First-principles data

compound	symmetry	system	lab value	theory	remark	average volume per atom [Å^3/atom]
Mo3VS4Se4	P3m1	(0001) plane strained biaxially by +0.5%	-	PBE+D3(BJ)	-	18.5
Sr2CaF6	Immm	(001) plane strained biaxially by +3.6%	-	PBEsol	-	15.7
TiMo	Cmmm	-	-	PBE	-	15.9
NiTaN2	P-6m2	-	-	PBE	-	10.3
VMo2Si6	Fmmm	(100) plane strained biaxially by +1.5%	-	PBE	-	13.7
Bi3Se4	R-3m	+1.6% uniaxial deformation along [1-100]	unstrained Bi3Se4 (R-3m): volume = 29.67 Å³/atom (diffraction)	r²SCAN+rVV10	-	29.1
BiSbTe3	P3m1	under 1 GPa	-	PBEsol+D3	-	31.7
CdIn2Se4	I-42m	-	-	PBE	-	30.1
IrPdGe2	P2_1	-	-	PET-OMat-S (machine-learned potential)	-	15.5
ZnSiN2	P3m1	(0001) plane strained biaxially by +1.5%	-	LAK	-	11.0
Pb3SiC2	P3m1	under 0.5 GPa	-	PBEsol	-	19.8
PbZnSSe	R3m	-	-	SevenNet-l3i5 (machine-learned potential)	doubtful: it relaxed to a cell whose proportions differ from the given one's by over 8%	25.6
Ti3HfCN3	Amm2	(100) plane strained biaxially by +0.75%	-	GFN1-xTB (tight binding)	-	9.8
ordered Ge0.2Sn0.8S	I4/mmm	-	-	SevenNet-l3i5 (machine-learned potential)	-	24.1
Ti3Nb3Al2C4	P3m1	-	-	PBE	-	13.1
LiLa4AuO8	Cmmm	+4.5% uniaxial deformation along [001]	unstrained LiLa4AuO8 (Cmmm): volume = 14.80 Å³/atom (diffraction)	PBEsol	-	14.8